Simulation summary

Calculations on Ca4Bi2O (I4/mmm) with PBEsol+D3(BJ) yield an electron band mass of 0.17 m0. Calculations on Sn$_{\mathrm{Ga}}$ in ordered In$_{0.5}$Ga$_{0.5}$Se (No. 187) (1 of 8 replaced) with PBE+D3(BJ) yield a lattice parameter along the a axis of 3.927 Å, a lattice parameter c of 16.31 Å, a doped-site bond distance d$_{avg}$, averaged over the 4 nearest neighbours of 2.672 Å and a change in cell volume per atom of 1.275 %. Calculations on H$_4$MnO$_2$BrCl (No. 8) with DFT-PBEsol (remark: not the ground state) yield a directionally averaged hole effective mass (harmonic mean) of 1.753 m0, a highest spin moment of any atom of 4.346 μ_B and an excess enthalpy over a mechanical mixture of C2/m H$_4$MnO$_2$Cl$_2$ and C2/m H$_4$MnO$_2$Br$_2$ of 2.956 meV atom⁻¹. With DFT-PBE, we obtain for HfMoN$_2$ (No. 187) a formation energy of -0.9 eV per atom. With DFT-PBE, we obtain for GeSiN$_2$O (No. 9) (remark: doubtful: it includes the strain energy of another functional's geometry) a formation energy of -1.0 eV per atom. Calculations on ordered NiGe$_{0.5}$Si$_{0.5}$ (No. 31) with SevenNet-l3i5 (machine-learned potential) yield a lowest optical phonon frequency at Γ (imaginary shown as negative) of 116.6 cm^-1. Calculations on the PtGeO$_3$(010) surface (No. 9) (11.7-Å-thick slab) with DFT-r2SCAN yield an ionisation energy of 6.0 eV. With PBEsol+D3(BJ), we obtain for the ordered In$_{0.5}$Ga$_{0.5}$P(100) surface (No. 31) (6.1-Å-thick slab) an ionisation energy of 5.6 eV. With DFT-PBE, we obtain for InGaS$_3$ (No. 161) a cell volume per atom of 21 Å3/atom. With HSE06@PBE, we obtain for the β-NaFeO2-type ZnGeN$_2$(100) surface (8.2-Å-thick slab) a CBM depth below vacuum of 4.1 eV. Calculations on the (100) surface of In2AlSb3 (I-4m2) (6.8 Å film) with DFT-PBEsol yield an average distance from each atom to its closest neighbor of 2.749 Å, an extent of the slab's atomic coordinates along the surface normal of 5.178 Å and a min. internuclear distance of 2.658 Å. As measured, TlInSe2 (I4/mcm) has a band gap of 1.22 eV (single crystal, 300 K, indirect). Calculations on tetragonal TlInSe2 (I4/mcm) with HSE06@PBE yield a computed band gap of 1.2 eV. With DFT-PBEsol, we obtain for InAlGa₂P₄ (Cm) a directionally averaged hole effective mass (harmonic mean) of 0.258 m0. With PET-OMAD-S (machine-learned potential), we obtain for neutral V$_{\mathrm{Sc}}$ (14-fold site) in Sc$_2$In (No. 194) (36-atom simulation cell, Sc-rich chemical potentials) a formation energy of 1.3 eV. With DFT-PBE, we obtain for a neutral O interstitial in Mo6SbS8 (R-3) (30-atom cell) an electronic DOS in a window of about ±0.4 eV centered on the Fermi energy of 0.338 states/eV per atom. With DFT-PBEsol, we obtain for the BaNa$_2$S$_2$(11$\bar{2}$0) surface (No. 164) (9.1-Å-thick slab) a surface energy σ of 0.5 J/m2. With PET-OMat-S (machine-learned potential), we obtain for NaY$_2$ScS$_4$ (No. 12) a lowest optical phonon frequency at Γ (imaginary shown as negative) of 114.9 cm^-1. Calculations on GeBi2Te4 (R-3m) with DFT (LDA) yield an electron band mass of 0.11 m0. Calculations on an atomically thin sheet of TaSTe (No. 160) (3-layer-thick film) with DFT-r2SCAN (remark: doubtful) yield an E$_{vac}$ − E$_F$ of 4.2 eV. Measurements on bulk GaS (P63/mmc) find a smallest direct gap of 2.8 eV (298 K, approximate one-photon absorption edge). Calculations on an atomically thin sheet of 2H-GaS (2-layer-thick film) with HSE06@PBE yield a computed minimum direct band gap of 3.045 eV. In experiments on WS2 (P63/mmc), the optical gap is 2.01 eV (nanostructure, 1 layer, photoluminescence). With GLLB-SC, we obtain for an atomically thin sheet of WS$_2$ (No. 194) (1L) a computed band gap of 2.6 eV. With DFT-r2SCAN, we obtain for the NiFe(11$\bar{2}$0) surface (No. 187) (8.6-Å-thick slab) (remark: doubtful: it includes the strain energy of another functional's geometry) a surface energy σ of 2.2 J/m2. Calculations on a (001) film of TaC (about 9 Å thick) with DFT-PBE yield an electronic DOS in a window of about ±0.2 eV centered on the Fermi energy of 0.308 states/eV per atom. With rSCAN, we obtain for neutral O$_{\mathrm{i}}$ in TaNbW$_2$Se$_8$ (No. 25) (24-atom cell, μ$_i$ = μ$_i$(pure element)) (remark: doubtful: it includes the strain energy of another functional's geometry) a formation energy of -1.1 eV. Calculations on Hf$_3$P$_2$S$_3$ (No. 189) with revPBE yield an electronic DOS in a window of about ±0.4 eV centered on the Fermi energy of 0.167 states/eV per atom. Calculations on the LuScP$_2$(110) surface (No. 123) (10.9-Å-thick slab) with PET-MAD-S 1.6 (machine-learned potential) yield a surface energy σ of 0.9 J/m2. Calculations on an atomically thin sheet of WSTe (No. 164) (2-layer-thick film) with DFT-PBE yield an electron band mass of 0.59 m0. Calculations on a neutral Sn-on-S antisite (site 1 of 2) in SnPtS2Se2 (P3m1) (24-atom cell) with optB88-vdW (remark: doubtful) yield a net magnetic moment of the simulation cell (spin only) of 0.450 μ_B and a highest spin moment of any atom of 0.053 μ_B. Calculations on Si$_{\mathrm{Pd}}$ in L12 ScPd$_3$ (No. 221) (1 of 24 replaced) with DFT-PBEsol (remark: doubtful) yield a substitution energy E$_{sub}$ of -1.3 eV. Calculations on the (11-20) surface of Cd2SSe (R-3m) (4.0 Å film) with DFT-PBE yield a surface energy σ of 0.3 J/m2. Calculations on BiSbAsPO8 (Pm) with DFT-HSE06 (remark: doubtful: it includes the strain energy of another functional's geometry) yield an excess enthalpy over a mechanical mixture of Pm BiSbAs$_2$O$_8$ and Pm BiSbP$_2$O$_8$ of 9.410 meV atom⁻¹. With DFT-PBE, we obtain for Cs4MnCoS4 (I222) a formation energy of -0.9 eV per atom.